- NaBiS2 [R-3m], +1.6% biaxial strain in the (0001) plane: PW91 calculated smallest direct gap 1.534 eV; vs experiment: NaBiS2 (alloy, Fm-3m): band gap 1.4 eV (nanostructure, optical absorption)
- ZrTi3O8 [Cm], +3% axial strain along [100] at fixed cross-section: PW91 calculated smallest direct gap 2.654 eV
- Sn4SSeTe2 [Pm], +1.6% biaxial strain in the (001) plane: GW (G0W0@PBE) calculated smallest direct gap 1.185 eV
- TiSiC2 [R3m], +0.8% axial strain in the [11-20] direction: DFT-PBEsol calculated smallest direct gap 1.364 eV
- LiSrGaP2 [I-4m2], +2% uniaxial strain along [110], other dimensions held: DFT-PBEsol calculated smallest direct gap 0.787 eV
- B1 AlN, +1% axial strain in the [111] direction: B3LYP calculated smallest direct gap 7.450 eV; vs experiment: AlN (F-43m): smallest direct gap 5.93 eV (film, spectroscopic ellipsometry)
- zinc-blende AlAs: PBE0 calculated smallest direct gap 3.623 eV; vs experiment: smallest direct gap 2.95 eV (cubic)
- Hf2ZrS5Se [P3m1], (0001) in-plane biaxial strain of +1.5%, no out-of-plane cell relaxation: HSE06@PBE calculated smallest direct gap 2.243 eV
- cubic BaSnO3: PBE0@PBE calculated smallest direct gap 3.118 eV; vs experiment: smallest direct gap 3.57 eV (cubic perovskite, single crystal, 300 K, STEM-EELS)
- Al4SbAs2P [P-42m]: mBJ calculated smallest direct gap 1.315 eV
- W2Mo2S3Te5 [Pm], +1.5% axial strain in the [100] direction: GW (G0W0@PBE) calculated smallest direct gap 1.364 eV
- h-BN, relaxed from P63/mmc: GW (G0W0@PBE) calculated smallest direct gap 5.146 eV; vs experiment: BN (hexagonal (layered), P63/mmc): smallest direct gap 6.42 eV (film, 300 K, photocurrent excitation spectroscopy)
- KAlMo2O8 [P-3m1], biaxial ε_∥ = -2.4%, (0001) plane: HSE06@PBE calculated smallest direct gap 5.681 eV
- YLuSi2O7 [C2]: DFT (r2SCAN) calculated smallest direct gap 5.527 eV
- Sn2NBr, 2D slab: HSE06@PBE calculated smallest direct gap 1.195 eV
- LiAl5S8 [F-43m]: PBE0 calculated smallest direct gap 3.912 eV
- TiSiO4 [P-6m2]: AM05 calculated smallest direct gap 3.879 eV
- La2GeSiO7 [Cm]: hybrid DFT (HSE06) calculated smallest direct gap 5.993 eV
- Al4AsPSb2 [Pm]: GW (G0W0@PBE) calculated smallest direct gap 1.364 eV
- ZnV2O6 [C2], +1.6% biaxial strain in the (001) plane: PBE0 (remark: doubtful: this method may have relaxed the cell to another structure than the given one) calculated smallest direct gap 4.842 eV; vs experiment: unstrained ZnV2O6 (C2/m): smallest direct gap 2.6 eV (powder, diffuse reflectance)
- beta-GaSe [P63/mmc]: HSE06@PBE calculated smallest direct gap 1.596 eV; vs experiment: smallest direct gap 1.97 eV (powder, diffuse reflectance)
- willemite-II Si3N4, +1.2% axial strain in the [111] direction: HSE06@PBE calculated smallest direct gap 5.576 eV; vs experiment: unstrained Si3N4 (c (cubic), Fd-3m): band gap 4.8 eV
- Bi2O2Se [I4/mmm], (110) in-plane biaxial strain of +1.6%, no out-of-plane cell relaxation: RPBE calculated smallest direct gap 0.973 eV
- HfSnO4 [P-3m1], under an applied pressure of 2 GPa: HSE06@PBE calculated smallest direct gap 4.054 eV